Simulation summary

1. Al2SiTe in I-42d, temperature: 300: Boltzmann equation in PBEsol mean κL at 300 K (BTE, PBEsol) 13.50 W m-1 K-1, smallest principal value of the PBEsol BTE lattice thermal conductivity tensor at 300 K 11.99 W m-1 K-1, ratio of highest to lowest directional lattice thermal conductivity at 300 K from the Boltzmann transport equation with PBEsol 1.19, PBEsol-BTE average phonon linewidth normalized by frequency at 300 K 0.90 %, ratio of off-diagonal to total phonon thermal conductivity at 300 K in a PBEsol BTE calculation 1.00 %
2. Ruddlesden–Popper Sr4Ti3O10, temperature: 300: Boltzmann equation in PBEsol mean κL at 300 K (BTE, PBEsol) 3.37 W m-1 K-1, smallest principal value of the PBEsol BTE lattice thermal conductivity tensor at 300 K 1.75 W m-1 K-1, ratio of highest to lowest directional lattice thermal conductivity at 300 K from the Boltzmann transport equation with PBEsol 2.40, PBEsol-BTE average phonon linewidth normalized by frequency at 300 K 5.66 %, ratio of off-diagonal to total phonon thermal conductivity at 300 K in a PBEsol BTE calculation 36.83 %
3. TiSn4O10 in P42/mnm, temperature: 300: Boltzmann equation in PBEsol mean κL at 300 K (BTE, PBEsol) 16.72 W m-1 K-1, smallest principal value of the PBEsol BTE lattice thermal conductivity tensor at 300 K 15.85 W m-1 K-1, ratio of highest to lowest directional lattice thermal conductivity at 300 K from the Boltzmann transport equation with PBEsol 1.17, PBEsol-BTE average phonon linewidth normalized by frequency at 300 K 1.37 %, ratio of off-diagonal to total phonon thermal conductivity at 300 K in a PBEsol BTE calculation 3.72 %
4. Ca2NCl in R-3m, temperature: 300, grain: 20: Boltzmann equation in PBEsol mean κL at 300 K (BTE, PBEsol) 6.52 W m-1 K-1, smallest principal value of the PBEsol BTE lattice thermal conductivity tensor at 300 K 3.59 W m-1 K-1, ratio of highest to lowest directional lattice thermal conductivity at 300 K from the Boltzmann transport equation with PBEsol 2.23, PBEsol-BTE average phonon linewidth normalized by frequency at 300 K 2.12 %, ratio of off-diagonal to total phonon thermal conductivity at 300 K in a PBEsol BTE calculation 2.42 %, average lattice thermal conductivity for a grain size of 20 nm at 300 K (BTE, PBEsol) 3.86 W m-1 K-1
5. GaGe2Sb in I-42d, temperature: 300: Boltzmann equation in PBEsol (remark: without scattering by electrons) mean κL at 300 K (BTE, PBEsol) 16.92 W m-1 K-1, smallest principal value of the PBEsol BTE lattice thermal conductivity tensor at 300 K 16.18 W m-1 K-1, ratio of highest to lowest directional lattice thermal conductivity at 300 K from the Boltzmann transport equation with PBEsol 1.07
6. alpha-Ga4GeO8, temperature: 300, grain: 20: Boltzmann equation in PBEsol mean κL at 300 K (BTE, PBEsol) 13.90 W m-1 K-1, smallest principal value of the PBEsol BTE lattice thermal conductivity tensor at 300 K 8.68 W m-1 K-1, ratio of highest to lowest directional lattice thermal conductivity at 300 K from the Boltzmann transport equation with PBEsol 2.41, PBEsol-BTE average phonon linewidth normalized by frequency at 300 K 1.44 %, ratio of off-diagonal to total phonon thermal conductivity at 300 K in a PBEsol BTE calculation 2.52 %, average lattice thermal conductivity for a grain size of 20 nm at 300 K (BTE, PBEsol) 5.09 W m-1 K-1
7. Ag2ZnSiTe4 in I-42m, temperature: 300: Boltzmann equation in PBEsol (remark: without scattering by electrons) mean κL at 300 K (BTE, PBEsol) 1.64 W m-1 K-1, smallest principal value of the PBEsol BTE lattice thermal conductivity tensor at 300 K 1.34 W m-1 K-1, ratio of highest to lowest directional lattice thermal conductivity at 300 K from the Boltzmann transport equation with PBEsol 1.34
8. LaWN3 in R3c, temperature: 300, grain: 20: Boltzmann equation in PBEsol mean κL at 300 K (BTE, PBEsol) 6.39 W m-1 K-1, smallest principal value of the PBEsol BTE lattice thermal conductivity tensor at 300 K 6.31 W m-1 K-1, ratio of highest to lowest directional lattice thermal conductivity at 300 K from the Boltzmann transport equation with PBEsol 1.02, PBEsol-BTE average phonon linewidth normalized by frequency at 300 K 2.13 %, ratio of off-diagonal to total phonon thermal conductivity at 300 K in a PBEsol BTE calculation 7.44 %, average lattice thermal conductivity for a grain size of 20 nm at 300 K (BTE, PBEsol) 3.78 W m-1 K-1
9. rhombohedral HoOF, temperature: 300: Boltzmann equation in PBEsol mean κL at 300 K (BTE, PBEsol) 6.01 W m-1 K-1, smallest principal value of the PBEsol BTE lattice thermal conductivity tensor at 300 K 4.45 W m-1 K-1, ratio of highest to lowest directional lattice thermal conductivity at 300 K from the Boltzmann transport equation with PBEsol 1.53, PBEsol-BTE average phonon linewidth normalized by frequency at 300 K 3.10 %, ratio of off-diagonal to total phonon thermal conductivity at 300 K in a PBEsol BTE calculation 5.00 %
10. CsPd2O3 in R-3m, temperature: 300, grain: 20: Boltzmann equation in PBEsol mean κL at 300 K (BTE, PBEsol) 5.60 W m-1 K-1, smallest principal value of the PBEsol BTE lattice thermal conductivity tensor at 300 K 1.55 W m-1 K-1, ratio of highest to lowest directional lattice thermal conductivity at 300 K from the Boltzmann transport equation with PBEsol 4.92, PBEsol-BTE average phonon linewidth normalized by frequency at 300 K 1.32 %, ratio of off-diagonal to total phonon thermal conductivity at 300 K in a PBEsol BTE calculation 6.24 %, average lattice thermal conductivity for a grain size of 20 nm at 300 K (BTE, PBEsol) 3.11 W m-1 K-1
11. Sn7GeO16 in Immm, temperature: 300: Boltzmann equation in PBEsol mean κL at 300 K (BTE, PBEsol) 22.13 W m-1 K-1, smallest principal value of the PBEsol BTE lattice thermal conductivity tensor at 300 K 20.16 W m-1 K-1, ratio of highest to lowest directional lattice thermal conductivity at 300 K from the Boltzmann transport equation with PBEsol 1.23, PBEsol-BTE average phonon linewidth normalized by frequency at 300 K 0.97 %
12. ZnRh2O4 in Fd-3m, temperature: 300: Boltzmann equation in PBEsol mean κL at 300 K (BTE, PBEsol) 45.29 W m-1 K-1, smallest principal value of the PBEsol BTE lattice thermal conductivity tensor at 300 K 45.29 W m-1 K-1, ratio of highest to lowest directional lattice thermal conductivity at 300 K from the Boltzmann transport equation with PBEsol 1.00, PBEsol-BTE average phonon linewidth normalized by frequency at 300 K 0.35 %, ratio of off-diagonal to total phonon thermal conductivity at 300 K in a PBEsol BTE calculation 0.93 %
13. BiZrRuO6 in P312, temperature: 300: Boltzmann equation in PBEsol (remark: without scattering by spins) mean κL at 300 K (BTE, PBEsol) 3.02 W m-1 K-1, smallest principal value of the PBEsol BTE lattice thermal conductivity tensor at 300 K 2.84 W m-1 K-1, ratio of highest to lowest directional lattice thermal conductivity at 300 K from the Boltzmann transport equation with PBEsol 1.10
14. zinc blende GaP, temperature: 300: Boltzmann equation in PBEsol mean κL at 300 K (BTE, PBEsol) 101.25 W m-1 K-1, smallest principal value of the PBEsol BTE lattice thermal conductivity tensor at 300 K 101.25 W m-1 K-1, ratio of highest to lowest directional lattice thermal conductivity at 300 K from the Boltzmann transport equation with PBEsol 1.00, PBEsol-BTE average phonon linewidth normalized by frequency at 300 K 0.40 %, ratio of off-diagonal to total phonon thermal conductivity at 300 K in a PBEsol BTE calculation 0.45 %; vs lab value: thermal conductivity 0.8 W/(cm K), or 80 W/(m K) (zincblende, 300 K)
15. chalcopyrite CuGaTe2, temperature: 300: Boltzmann equation in PBEsol mean κL at 300 K (BTE, PBEsol) 12.86 W m-1 K-1, smallest principal value of the PBEsol BTE lattice thermal conductivity tensor at 300 K 12.79 W m-1 K-1, ratio of highest to lowest directional lattice thermal conductivity at 300 K from the Boltzmann transport equation with PBEsol 1.01, PBEsol-BTE average phonon linewidth normalized by frequency at 300 K 1.01 %, ratio of off-diagonal to total phonon thermal conductivity at 300 K in a PBEsol BTE calculation 1.43 %; vs lab value: thermal conductivity 0.064 W/(cm K) (chalcopyrite)
16. CeTh3O8 in R-3m, temperature: 300, grain: 20: Boltzmann equation in PBEsol mean κL at 300 K (BTE, PBEsol) 11.29 W m-1 K-1, smallest principal value of the PBEsol BTE lattice thermal conductivity tensor at 300 K 10.21 W m-1 K-1, ratio of highest to lowest directional lattice thermal conductivity at 300 K from the Boltzmann transport equation with PBEsol 1.16, PBEsol-BTE average phonon linewidth normalized by frequency at 300 K 1.98 %, ratio of off-diagonal to total phonon thermal conductivity at 300 K in a PBEsol BTE calculation 6.99 %, average lattice thermal conductivity for a grain size of 20 nm at 300 K (BTE, PBEsol) 5.31 W m-1 K-1
17. chalcopyrite-type ZnSnP2, temperature: 300: Boltzmann equation in PBEsol mean κL at 300 K (BTE, PBEsol) 39.06 W m-1 K-1, smallest principal value of the PBEsol BTE lattice thermal conductivity tensor at 300 K 38.57 W m-1 K-1, ratio of highest to lowest directional lattice thermal conductivity at 300 K from the Boltzmann transport equation with PBEsol 1.04, PBEsol-BTE average phonon linewidth normalized by frequency at 300 K 0.37 %, ratio of off-diagonal to total phonon thermal conductivity at 300 K in a PBEsol BTE calculation 0.41 %; vs lab value: thermal conductivity 4.2 W/(m K) (polycrystal, 300 K, flash thermal diffusivity)
18. half-Heusler TiPdSn in F-43m, temperature: 300: Boltzmann equation in PBEsol mean κL at 300 K (BTE, PBEsol) 15.87 W m-1 K-1, smallest principal value of the PBEsol BTE lattice thermal conductivity tensor at 300 K 15.87 W m-1 K-1, ratio of highest to lowest directional lattice thermal conductivity at 300 K from the Boltzmann transport equation with PBEsol 1.00, PBEsol-BTE average phonon linewidth normalized by frequency at 300 K 0.63 %, ratio of off-diagonal to total phonon thermal conductivity at 300 K in a PBEsol BTE calculation 0.47 %
19. Ag2CdSiTe4 in I-42m, temperature: 300: Boltzmann equation in PBEsol mean κL at 300 K (BTE, PBEsol) 1.21 W m-1 K-1, smallest principal value of the PBEsol BTE lattice thermal conductivity tensor at 300 K 1.10 W m-1 K-1, ratio of highest to lowest directional lattice thermal conductivity at 300 K from the Boltzmann transport equation with PBEsol 1.15, PBEsol-BTE average phonon linewidth normalized by frequency at 300 K 4.01 %, ratio of off-diagonal to total phonon thermal conductivity at 300 K in a PBEsol BTE calculation 7.09 %
20. Li2PbGeS4 in I-42m, temperature: 300: Boltzmann equation in PBEsol mean κL at 300 K (BTE, PBEsol) 0.95 W m-1 K-1, smallest principal value of the PBEsol BTE lattice thermal conductivity tensor at 300 K 0.82 W m-1 K-1, ratio of highest to lowest directional lattice thermal conductivity at 300 K from the Boltzmann transport equation with PBEsol 1.23, PBEsol-BTE average phonon linewidth normalized by frequency at 300 K 6.28 %, ratio of off-diagonal to total phonon thermal conductivity at 300 K in a PBEsol BTE calculation 25.65 %